With PBEsol, we obtain for Al4N3P (Pm) a cell volume per atom of 12.5 Å^3/atom.

With PBEsol, we obtain for BaSrGa4 (F-43m) a cell volume per atom of 22.9 Å^3/atom.

Measurements on unstrained CdIn2O4 (Fd-3m) find a volume of 13.75 Å³/atom (diffraction). Calculations on spinel CdIn2O4 (Fd-3m) (+1.2% biaxial strain in the (111) plane) with r2SCAN+rVV10 yield a cell volume per atom of 14.0 Å^3/atom.

Calculations on Y<sub>3</sub>Rh<sub>2</sub>Ag (P4/mmm) (+1.5% biaxial strain in the (001) plane) with SOGGA yield a cell volume per atom of 20.6 Å^3/atom.

Calculations on MoNi (Pmma) with PBEsol yield a cell volume per atom of 12.7 Å^3/atom.

With HISS, we obtain for Au2CrO2 (P-3m1) (-0.5% biaxial strain in the (0001) plane) a cell volume per atom of 13.0 Å^3/atom.

Calculations on Cd<sub>3</sub>SeTe<sub>2</sub> (P3m1) with Stillinger-Weber (force field) yield a cell volume per atom of 31.8 Å^3/atom.

In experiments on unstrained K2Te (Fm-3m), the volume is 45.15 Å³/atom (diffraction). With r²SCAN, we obtain for K2Te (Fm-3m) (+4.5% uniaxial strain along [001]) a cell volume per atom of 46.6 Å^3/atom.

Calculations on CdHgSeTe (R3m) (+3% biaxial strain in the (0001) plane) with LDA yield a cell volume per atom of 31.8 Å^3/atom.

Experimentally, unstrained BiFeO3 (R3c) has a volume of 12.40 Å³/atom (10 K, diffraction). Calculations on rhombohedral bismuth ferrite (R3c) (-1.5% uniaxial strain along [0001]) with HSE06 yield a cell volume per atom of 12.4 Å^3/atom.

Calculations on MgZnO<sub>2</sub> (P4/mmm) with PBEsol yield a cell volume per atom of 9.5 Å^3/atom.

As measured, unstrained TiCu2Al (Fm-3m) has a volume of 13.66 Å³/atom (diffraction). With PBEsol, we obtain for L21 TiCu<sub>2</sub>Al (+1% biaxial strain in the (110) plane) a cell volume per atom of 13.4 Å^3/atom.

With HSE12, we obtain for Sc6Sn2N (Fm-3m) a cell volume per atom of 20.0 Å^3/atom.

With HSE06, we obtain for NaYRuH<sub>6</sub> (F-43m) a cell volume per atom of 9.4 Å^3/atom.

With r2SCAN+rVV10, we obtain for TiSSe (Pmn2<sub>1</sub>) a cell volume per atom of 21.1 Å^3/atom.

Calculations on ZrTa<sub>2</sub>MoSi<sub>2</sub> (Cm) with MACE-MPA-0 (machine-learned potential) yield a cell volume per atom of 16.3 Å^3/atom.